Computed values

At the DFT (r2SCAN) level, Ba<sub>4</sub>B<sub>11</sub>O<sub>20</sub>F [Cmc2<sub>1</sub>] shows a calculated band gap of 5.55 eV. According to r²SCAN0, chalcopyrite CdSiAs<sub>2</sub> (using the r²SCAN-relaxed structure) has a calculated band gap of 2.29 eV. Experimentally, it has a band gap of 1.52 eV. At the vdW-DF-cx level, hematite (Fe<sub>2</sub>O<sub>3</sub>) shows a calculated band gap of 0.45 eV. Experiment gives it a band gap of 2.06 eV (rhombohedral corundum, powder, UV-vis diffuse reflectance). At the DFT-PBE level, tetragonal spinel LiZnNbO<sub>4</sub> shows a calculated band gap of 2.91 eV. According to AM05, half-Heusler ErPdBi (remark: 4f levels left out) has a calculated band gap of 0.00 eV. According to AM05, CsBi3Se5 [Pnma] has a calculated band gap of 0.97 eV. At the BLYP level, FePS3 [C2/m] (remark: it relaxed far from the starting structure) shows a calculated band gap of 0.00 eV. At the HISS level, orthoferrite SmFeO<sub>3</sub> [Pnma] (structure optimized with r2SCAN+U) (remark: 4f levels left out) shows a calculated band gap of 4.60 eV. Experiment gives it an optical gap of 2.06 eV. At the G₀W₀@HSE06 level, spinel CdIn<sub>2</sub>O<sub>4</sub> [Fd-3m] (using the r²SCAN-relaxed structure) shows a calculated band gap of 3.26 eV. At the LC-ωPBE level, zinc-blende ZnSe (using the r²SCAN-relaxed structure) shows a calculated band gap of 6.95 eV. Measurements on ZnSe (F-43m) find a band gap of 2.8 eV (0 K). At the BLYP level, α-LiBO<sub>2</sub> shows a calculated band gap of 5.23 eV. In the lab, it shows an optical gap of 7.56 eV (vacuum-UV transmission cutoff). According to MS2, Ba<sub>2</sub>GaSe<sub>4</sub> [P2<sub>1</sub>/c] has a calculated band gap of 1.47 eV. Experimentally, it has a band gap of 1.63 eV (UV/vis/NIR diffuse reflectance). According to PBEsol with ACBN0's U's, CsBiGeS<sub>4</sub> [P2<sub>1</sub>/c] (structure from r2SCAN with the rVV10 vdW correction) has a calculated band gap of 2.36 eV. In the lab, CsBiGeS4 (monoclinic) shows a band gap of 2.28 eV. According to B3LYP, defect chalcopyrite CdIn<sub>2</sub>Te<sub>4</sub> (structure from r2SCAN with the rVV10 vdW correction) has a calculated band gap of 1.92 eV. In experiments on CdIn2Te4 (I-4), the band gap is 1.15 eV (293 K, indirect, unpolarized, optical absorption). According to r²SCAN0, CsAg<sub>5</sub>Te<sub>3</sub> [P4<sub>2</sub>/mnm] has a calculated band gap of 1.55 eV. At the an optimally tuned hybrid with spin-orbit coupling level, Pb2O3 [P21/c] (on the r2SCAN structure) shows a calculated band gap of 2.08 eV. At the HSE06+D3 level, pyrite-type OsS<sub>2</sub> shows a calculated band gap of 1.06 eV. In the lab, it shows an optical gap of 2.0 eV (298 K). At the G₀W₀@r²SCAN level, SrMgF<sub>4</sub> [P2<sub>1</sub>] (using the r²SCAN-relaxed structure) shows a calculated band gap of 11.58 eV. At the LC-ωPBE level, orpiment (As2S3) [P21/c] (on the r2SCAN+rVV10 structure) shows a calculated band gap of 7.58 eV. In experiments on it, the band gap is 2.6 eV (orpiment, approximate). At the HSEsol level, Al2SiO4(OH)2 [Pnma] shows a calculated band gap of 7.56 eV. At the mTASK level, NaCl-type TmAs (using the r²SCAN-relaxed structure) (remark: 4f levels left out) shows a calculated band gap of 0.00 eV. At the DD-RSH-CAM with spin-orbit coupling level, Sr<sub>2</sub>SnS<sub>3</sub>F<sub>2</sub> [Pnma] (using the r²SCAN-relaxed structure) shows a calculated band gap of 4.12 eV. As measured, Sr2SnS3F2 (orthorhombic) has a band gap of 3.06 eV. According to HSE06+D3, orthorhombic CuGeO<sub>3</sub> [Pmma] has a calculated band gap of 4.02 eV. In experiments on it, the optical gap is 3.5 eV (roughly, at an unstated temperature, from the absorption edge). At the r²SCANh level, α-CoI<sub>2</sub> [P-3m1] shows a calculated band gap of 2.30 eV.